Calculated properties

| Crystal | Symmetry | Case | Theory | Result | observed |
|---|---|---|---|---|---|
| ordered Ti0.5Zr0.5O2 | C2/m | uniaxial [001] strain of -3% | HSE | calculated band-gap energy 4.74 eV | unstrained Ti0.5Zr0.5O2 (alloy, Pbcn): band gap 3.65 eV (diffuse reflectance at room temperature) |
| Fe4CoSb4 | I4/m | - | SOGGA | net magnetic moment μ 1.14 μB per atom | - |